DFT results

optB86b-vdW run on Pt, point defect Mg_Pt, 1 out of 27 finished: density of states within about 0.4 eV of the Fermi level = 1.354 states/eV per atom
HSE06 hybrid DFT run on BaSr2Mn2Si4O14 (space group C2, monoclinic), point defect v_Si (q = 0) (site 1 of 2), 46-atom supercell (remark: doubtful) finished: calculated widest gap near the Fermi level = 2.390 eV, calculated gap between filled and empty levels = 2.390 eV, net spin moment of the cell = 12 μB, largest spin moment on one atom = 3.262 μB
HSE06 hybrid DFT run on rock-salt CaO (space group Fm-3m), K substituting for Ca, 1 in 16 finished: calculated widest gap near the Fermi level = 5.120 eV, calculated gap between filled and empty levels = 0.000 eV, net spin moment of the cell = 0.999 μB, largest spin moment on one atom = 0.129 μB; vs lab value: undoped CaO (rocksalt, Fm-3m): band gap 6.9 eV
vdW-DF-cx run on rock salt InAs (space group Fm-3m, cubic) (remark: doubtful: it includes the strain energy of another functional's geometry) finished: formation energy = -0.1 eV/atom; vs lab value: InAs (F-43m): formation enthalpy -58.6 kJ/mol, or -0.304 eV/atom (298 K)
HSE06 hybrid DFT run on BaIn3Bi, (100) film, about 7 Å thick, with Al for the outermost In finished: calculated band gap = 0.0 eV
r2SCAN meta-GGA run on TaMoSi (space group Ima2, orthorhombic) finished: density of states within about 0.2 eV of the Fermi level = 0.710 states/eV per atom
Stillinger-Weber (force field) run on CdTe (space group Pnma, orthorhombic) finished: volume = 41 Å³/atom; vs lab value: CdTe (F-43m): volume 34.01 Å³/atom (diffraction)
r2SCAN meta-GGA run on Rb2Zn3S4 (space group Ibam, orthorhombic), point defect Te_S, 1 out of 16 finished: substitution energy = 1.1 eV